{"formula": "Sc₂YAlN₄", "sg": "P4mm, no. 99", "xc": "DFT (LDA)", "remark": "doubtful: it includes the strain energy of another functional's geometry", "ΔEf [eV atom⁻¹]": -1.9}
{"formula": "C₅H₆IN₃O₂", "sg": "P2₁2₁2₁, no. 19", "case": "0.5 GPa", "experiment": "C5H6IN3O2 (P212121) at ambient pressure: volume 12.28 Å³/atom (173 K, diffraction)", "xc": "HSE06+D3(BJ)", "volume per atom [Å3/atom]": 12}
{"formula": "V₅CrFe₄", "sg": "P4/mmm, no. 123", "xc": "DFT-PBEsol", "mass density [g/cc]": 7.664, "average nearest-neighbor distance [angstrom]": 2.452, "lattice parameter a [angstrom]": 2.850, "length of lattice vector c [angstrom]": 14.14, "Cr-site bond length averaged over the 8 nearest neighbours [angstrom]": 2.455}
{"formula": "NiPt2AgAl4", "sg": "Pmmm", "xc": "DFT-HSE06", "ΔEf [eV atom⁻¹]": -0.7}
{"formula": "Hg3MgSTe3", "sg": "R3m", "xc": "DFT-r2SCAN", "volume per atom [Å3/atom]": 33}
{"formula": "Sr₂ZrPt₃Sb₄", "sg": "P4̄m2, no. 115", "case": "under biaxial strain of +1.2% in the (001) plane", "xc": "DFT-HSE06", "density of states within about 0.2 eV of the Fermi energy [states/eV per atom]": 0.349}
{"formula": "Bi3Se4", "sg": "R-3m", "case": "at 0.5 GPa", "xc": "r2SCAN+D3(BJ)", "volumetric change [%]": -1.507}
{"formula": "LiZrCu4", "sg": "F-43m", "xc": "DFT-HSE06", "density of states within about 0.2 eV of the Fermi energy [states/eV per atom]": 0.400}
{"formula": "Au2CuAlTe4", "sg": "Aem2", "xc": "rMS-RPBEl", "density of states within about 0.4 eV of the Fermi energy [states/eV per atom]": 0.521}
{"formula": "pyrochlore Sc₂Si₂O₇", "sg": "Fd3̄m, no. 227", "case": "shear strain of +6.75% between the [001] and [110] directions", "xc": "DFT-PBEsol", "calculated energy band gap [eV]": 3.6}
{"formula": "AuAlSiSe4", "sg": "I-4", "xc": "DFT-PBEsol", "harmonic mean of the directional hole effective masses [mₑ]": 1.097, "G_VRH [GPa]": 22.89, "VRH Young's modulus [GPa]": 58.24, "C11 [GPa]": 60.82, "C12 [GPa]": 30.82}
{"formula": "C₆H₄BCl₃N₂Se", "sg": "C2/m, no. 12", "case": "1.5 GPa", "xc": "DFT (LDA)", "calculated lowest direct bandgap [eV]": 1.502}
{"formula": "CoPtPdCu", "sg": "F4̄3m, no. 216", "xc": "AM05", "density of states within about 0.2 eV of the Fermi energy [states/eV per atom]": 1.518, "Fermi velocity averaged over the Fermi surface [10⁵ m/s]": 1.729, "spin polarization around the Fermi energy [%]": -86.07, "maximum local spin moment [μB]": 2.001}
{"formula": "NaCdF₃", "sg": "R3c, no. 161", "case": "-2% [112̄0] uniaxial strain", "xc": "DFT-PBEsol", "volume per atom [Å3/atom]": 14}
{"formula": "SrLa₂TaO₆", "sg": "R3̄, no. 148", "xc": "SevenNet-l3i5 (machine-learned potential)", "ΔEf [eV atom⁻¹]": -3.0}
{"formula": "Ni2RuAl4", "sg": "R3m", "xc": "DFT-r2SCAN", "volume per atom [Å3/atom]": 13}